{"compound": "CsCl-type AuY", "method": "vdW-DF3-opt2", "lattice constant a [Å]": 3.571, "observed": "a = 3.559 Å (diffraction)"}
{"compound": "orthorhombic CaZn2", "space_group": "No. 74", "method": "r2SCAN+D3", "lattice constant a [Å]": 4.505, "lattice constant b [Å]": 7.263, "lattice constant c [Å]": 7.363, "observed": "a = 4.591, b = 7.337, c = 7.667 Å (on the paper's own axes)"}
{"compound": "orthorhombic CaNO2Ta", "space_group": "No. 26", "method": "HSE06+D3", "lattice constant a [Å]": 7.723, "lattice constant b [Å]": 5.504, "lattice constant c [Å]": 5.609}
{"compound": "tetragonal B4Tb", "space_group": "No. 127", "method": "revPBE+D3", "lattice constant a [Å]": 7.046, "lattice constant c [Å]": 3.990, "observed": "a = 7.119, c = 4.029 Å (295 K, synchrotron powder XRD)"}
{"compound": "post-perovskite CaIrO3", "method": "HSEsol", "lattice constant a [Å]": 3.141, "lattice constant b [Å]": 9.731, "lattice constant c [Å]": 7.172, "observed": "a = 3.136, b = 9.882, c = 7.299 Å (205 K, diffraction, on the paper's own axes)"}
{"compound": "Sr2Co2O5", "space_group": "Ima2", "method": "DFT-LDA", "lattice constant a [Å]": 15.386, "lattice constant b [Å]": 5.326, "lattice constant c [Å]": 5.288, "observed": "a = 15.778, b = 5.574, c = 5.47 Å (diffraction, on the paper's own axes)"}
{"compound": "cubic Al2Fe3O12Si3", "space_group": "No. 230", "method": "HSE06 hybrid DFT", "lattice constant a [Å]": 11.528, "observed": "a = 11.526 Å (almandine)"}
{"compound": "W10O29", "space_group": "P2/m", "method": "optB86b-vdW", "lattice constant a [Å]": 12.110, "lattice constant b [Å]": 3.796, "lattice constant c [Å]": 23.759, "cell angle β [degrees]": 94.44, "observed": "a = 12.08, b = 3.782, c = 23.62 Å (polycrystal, powder X-ray diffraction, on the paper's own axes)"}
{"compound": "chalcopyrite AgFeSe2", "space_group": "I-42d", "method": "BEEF-vdW", "lattice constant a [Å]": 6.013, "lattice constant c [Å]": 11.107}
{"compound": "tetragonal DyO4V", "space_group": "No. 141", "method": "r2SCANh", "lattice constant a [Å]": 7.105, "lattice constant c [Å]": 6.256, "observed": "a = 7.145, c = 6.31 Å (zircon type)"}
{"compound": "gamma-Ge3N4", "method": "HSE06 hybrid DFT", "lattice constant a [Å]": 8.191, "observed": "a = 8.213 Å (powder, X-ray diffraction)"}
{"compound": "orthorhombic Bi2I4O13", "space_group": "No. 19", "method": "vdW-DF-cx", "lattice constant a [Å]": 5.641, "lattice constant b [Å]": 12.299, "lattice constant c [Å]": 16.850, "observed": "a = 5.683, b = 12.394, c = 16.849 Å (163 K, diffraction, on the paper's own axes)"}
{"compound": "C15 LaPt2", "method": "optB86b-vdW", "lattice constant a [Å]": 7.803, "observed": "a = 7.755 Å (diffraction)"}
{"compound": "full-Heusler GeLiPd2", "method": "DFT-LDA", "lattice constant a [Å]": 5.926, "observed": "a = 6.008 Å (Heusler L21, 300 K, powder XRD)"}
{"compound": "trigonal CaP2Zn2", "space_group": "No. 164", "method": "optB88-vdW", "lattice constant a [Å]": 4.038, "lattice constant c [Å]": 6.809, "observed": "a = 4.038, c = 6.836 Å (CaAl2Si2 type, X-ray diffraction)"}
{"compound": "Cu2ZnGeSe4", "space_group": "I-4", "method": "HSEsol", "lattice constant a [Å]": 5.566, "lattice constant c [Å]": 11.008, "observed": "a = 5.607, c = 11.04 Å (powder XRD)"}